{"formula": "rhombohedral ordered Sr₀.₅Ca₀.₅O", "sg": "R3̄m", "case": "+2.4% uniaxial strain along [0001]", "xc": "HSE06+D4", "calculated band-gap energy [eV]": 4.92}
{"formula": "Ta3FeS6", "sg": "P6322", "case": "-0.5% uniaxial strain along [0001]", "xc": "DFT (PBEsol)", "V/N [Å^3/atom]": 15.8}
{"formula": "trigonal C1 Ge4 Si3 Sn2", "sg": "P3m1", "xc": "DFT (r2SCAN)", "remark": "doubtful: the k-mesh, or the interpolation on it, may be too coarse", "electronic density of states at the Fermi level N(EF) [states/eV per atom]": 0.194}
{"formula": "cubic Ge1 Ti3", "sg": "Pm3̄n", "xc": "rev-vdW-DF2", "remark": "doubtful: it includes the strain energy of another functional's geometry", "heat of formation [eV atom⁻¹]": -0.44}
{"formula": "cubic BTO", "case": "+4.5% uniaxial strain along [001]", "lab value": "unstrained BaTiO3 (Pm-3m): volume = 12.87 Å³/atom (diffraction)", "xc": "DFT (PBEsol)", "V/N [Å^3/atom]": 12.9}
{"formula": "cadmoselite (cadmium selenide)", "case": "+2% uniaxial strain along [0001], other dimensions held", "xc": "rev-vdW-DF2", "remark": "without LO-TO splitting", "top zone-centre optical mode [cm-1]": 169}
{"formula": "antiferrodistortive STO", "case": "-1.5% uniaxial strain along [001]", "xc": "DFT (PBEsol)", "E_strained − E_unstrained [meV atom⁻¹]": 2.477, "tension-positive uniaxial stress [GPa]": -4.411}
{"formula": "orthorhombic Mo2 Ti1", "sg": "Fmmm", "case": "+1.5% biaxial strain in the (010) plane", "xc": "DFT (PBE)", "V/N [Å^3/atom]": 16.2}
{"formula": "orthorhombic P₂Se₅ (phosphorus pentaselenide)", "sg": "Fdd2", "lab value": "P2Se5 (P21/c): volume = 26.97 Å³/atom (295 K, diffraction)", "xc": "PBE+D3(BJ)", "V/N [Å^3/atom]": 27.2}
{"formula": "Li2TaNbO6", "sg": "R-3", "case": "+2.4% biaxial strain in the (0001) plane", "xc": "PBEsol0", "calculated direct gap Eg,dir [eV]": 5.005}
{"formula": "trigonal ordered Si₂.₅Ge₀.₅C₂", "sg": "P3m1", "case": "at 8 GPa", "xc": "DFT (LDA)", "near-Fermi-level density of states (DOS, window half-width ≈ 0.2 eV) [states/eV per atom]": 0.169}
{"formula": "C15 ZrZn₂", "sg": "Fd3̄m", "lab value": "volume = 16.86 Å³/atom (diffraction)", "xc": "DFT (PBEsol)", "V/N [Å^3/atom]": 16.1}
{"formula": "SnPtS3Se", "sg": "P3m1", "case": "+1.6% biaxial strain in the (0001) plane", "xc": "PBE+D3(BJ)", "E_strained − E_unstrained [meV atom⁻¹]": 5.464, "mean in-plane stress σ∥ (positive = tensile) [GPa]": 2.661}
{"formula": "monoclinic La1 Lu1 O6 Sc2", "sg": "Pm", "xc": "mBJ", "remark": "doubtful", "mh* (harmonic average over directions) [m0]": 3.422}
{"formula": "monoclinic In1 Te4 V1", "sg": "P2/m", "case": "+2.25% biaxial strain in the (001) plane", "xc": "PBE+D3(BJ)", "a [Å]": 6.162, "lattice parameter b [Å]": 3.739, "unit-cell parameter c [Å]": 7.299, "ρ_calc [g/cm^3]": 6.712, "mean nearest-neighbour (NN) spacing [Å]": 2.728, "minimum first-shell distance around Te [Å]": 2.659}
{"formula": "ScAl2", "sg": "Fd-3m", "case": "on the lattice of YAl2", "xc": "DFT (PBE)", "bulk modulus K [GPa]": 54}
{"formula": "rhombohedral Al1 In1 S3", "sg": "R3c", "case": "+4.5% shear strain between [11-20] and [0001]", "xc": "PBE+D3(BJ)", "calculated direct gap Eg,dir [eV]": 1.500}
{"formula": "Cd2Zn2S3Se", "sg": "P3m1", "xc": "Stillinger-Weber (force field)", "C44 [GPa]": 33.77, "Poisson's ratio from the Hill-averaged bulk and shear moduli": 0.280, "longitudinal sound speed in the polycrystalline material [km/s]": 5.088, "polycrystalline shear wave velocity [km/s]": 2.811, "Debye temperature derived from elastic moduli [K]": 328.1}
{"formula": "orthorhombic ordered PtGe₀.₅Si₀.₅", "sg": "Pmc2₁", "case": "+2% biaxial strain in the (001) plane", "xc": "DFT (PBE)", "V/N [Å^3/atom]": 16.6}
{"formula": "C15 TiCo₂", "case": "+3% uniaxial strain along [001], other dimensions held", "xc": "DFT (PBEsol)", "calculated band-gap energy [eV]": 0.00}
{"formula": "TiV2NbSi8", "sg": "Pmm2", "case": "+2% biaxial strain in the (001) plane", "xc": "DFT (r2SCAN)", "remark": "doubtful", "E_strained − E_unstrained [meV atom⁻¹]": 10.96}
{"formula": "rhombohedral Bi2 Se1 Te2", "sg": "R3̄m", "case": "-4.5% biaxial strain in the (0001) plane", "xc": "GFN1-xTB (tight binding)", "V/N [Å^3/atom]": 27.6}
{"formula": "rhombohedral ordered InSe₀.₅S₀.₅", "sg": "R3m", "case": "+2.25% biaxial strain in the (0001) plane", "xc": "PBE+D3(BJ)", "lattice strain Δd/d0 of the (0001) planes [%]": -1.980}
{"formula": "orthorhombic ordered Mg₀.₇₅Zn₀.₂₅O", "sg": "Cmmm", "case": "+1% uniaxial strain along [100]", "xc": "DFT (PBE)", "E_strained − E_unstrained [meV atom⁻¹]": 0.678, "tension-positive uniaxial stress [GPa]": 2.407}
{"formula": "B1 hafnium carbide", "lab value": "bulk modulus = 242 GPa (room-temperature experiment of Brown et al. 1966)", "xc": "DFT (r2SCAN)", "bulk modulus K [GPa]": 253}
{"formula": "monoclinic Ag8 Cr2 Cu3 O10", "sg": "Cm", "xc": "DFT (r2SCAN)", "largest on-site spin moment [μB]": 3.290}
{"formula": "Cs3Rb", "sg": "Fm-3m", "case": "+2% biaxial strain in the (111) plane", "xc": "CHGNet 0.3.0 (machine-learned potential)", "V/N [Å^3/atom]": 110.2}
{"formula": "rhombohedral ordered HgS₀.₅Se₀.₅", "sg": "R3̄m", "xc": "DFT (PBE)", "remark": "doubtful", "V/N [Å^3/atom]": 23.1}
{"formula": "Mo1 Se1 Ta1 Te3", "case": "2D slab, +2% uniaxial strain in its plane, at right angles to a shortest lattice vector", "xc": "LDA+SOC", "remark": "doubtful", "electron work function [eV]": 5.19}
{"formula": "zinc blende cadmium telluride", "case": "at 2 GPa", "lab value": "CdTe (F-43m) at ambient pressure: band gap = 1.5 eV (bulk)", "xc": "HSE06@PBE", "calculated band-gap energy [eV]": 1.60}
{"formula": "PbHgAsBr", "sg": "R3m", "xc": "PET-OMAD-S (machine-learned potential)", "V/N [Å^3/atom]": 35.1}
{"formula": "tetragonal NbO₂ (niobium dioxide)", "sg": "I4₁/amd", "case": "+3% biaxial strain in the (001) plane", "xc": "DFT (PBEsol)", "lattice strain Δd/d0 of the (001) planes [%]": -0.932}